Calculated properties

Q: What does hybrid DFT (HSE06) give for tetragonal SiGeS$_4$ (space group I$\bar{4}$) (-2% biaxial strain in the (100) plane)?
A: The cell length c is 8.651 Å, the mass per unit volume is 2.788 g/cm³, the average nearest-neighbor distance ⟨d$_{NN}$⟩ is 2.137 Å, the smallest first-neighbour distance of silicon is 2.119 Å, the longest Si–neighbour distance in the first coordination sphere is 2.125 Å and the strain component in the direction normal to (100) is 0.924 %.

Task: estimate the DFT-PBEsol result for monoclinic plutonium germanide (PuGe$_2$) (space group C2/c) (+2.25% uniaxial strain along [001]).
Answer: cell length c 8.508 Å

Q: What does r2SCAN+D3(BJ) give for orthorhombic C$_{12}$H$_4$N$_4$S$_3$ (space group Pna2$_1$) (at 1.5 GPa) (remark: doubtful: two programs disagree under rVV10)?
A: The cell length c is 8.192 Å.
Experimentally, C12H4N4S3 (Pna21) has a = 7.227, b = 18.902, c = 8.36 Å (173 K, diffraction, on the paper's own axes).

Q: What does DFT (r2SCAN) give for tetragonal rubidium silver fluoride (Rb$_2$AgF$_5$) (space group P4/mmm) (-0.5% uniaxial strain along [100])?
A: The cell length c is 4.358 Å, the mass per unit volume is 3.996 g/cm³, the average nearest-neighbor distance ⟨d$_{NN}$⟩ is 2.271 Å, the smallest first-neighbour distance of rubidium is 2.977 Å, the longest Rb–neighbour distance in the first coordination sphere is 3.038 Å and the average Poisson strain is 0.073 %.

Task: estimate the DFT (r2SCAN) result for tetragonal intermetallic TaRuCo$_2$ (space group P4/mmm) (-1.2% uniaxial strain along [100]).
Answer: cell length c 3.709 Å, mass per unit volume 13.10 g/cm³, average nearest-neighbor distance ⟨d$_{NN}$⟩ 2.607 Å, smallest first-neighbour distance of cobalt 2.607 Å, longest Co–neighbour distance in the first coordination sphere 2.631 Å and average Poisson strain 0.466 %

Q: What does DFT (r2SCAN) give for tetragonal intermetallic Zr$_3$In$_2$Ga (space group P4/mmm) (-2.25% uniaxial strain along [100])?
A: The cell length c is 13.00 Å, the mass per unit volume is 7.687 g/cm³, the average nearest-neighbor distance ⟨d$_{NN}$⟩ is 2.984 Å, the smallest first-neighbour distance of gallium is 2.923 Å, the longest Ga–neighbour distance in the first coordination sphere is 3.127 Å and the average Poisson strain is 0.612 %.

Task: estimate the DFT (r2SCAN) result for hexagonal hafnium zirconium boride (HfZrB$_4$) (space group P6/mmm) (-3% biaxial strain in the (10-10) plane).
Answer: cell length c 6.822 Å, mass per unit volume 9.039 g/cm³, average nearest-neighbor distance ⟨d$_{NN}$⟩ 2.009 Å, smallest first-neighbour distance of boron 1.779 Å, longest B–neighbour distance in the first coordination sphere 1.847 Å and strain component in the direction normal to (10$\bar{1}$0) 1.014 %

Task: estimate the DFT (r2SCAN) result for Ti2CoCuAl4 (space group R-3m) (-1% biaxial strain in the (11-20) plane).
Answer: cell length c 20.51 Å, mass per unit volume 4.854 g/cm³, average nearest-neighbor distance ⟨d$_{NN}$⟩ 2.493 Å, smallest first-neighbour distance of copper 2.656 Å, longest Cu–neighbour distance in the first coordination sphere 2.915 Å and strain component in the direction normal to (11$\bar{2}$0) 1.384 %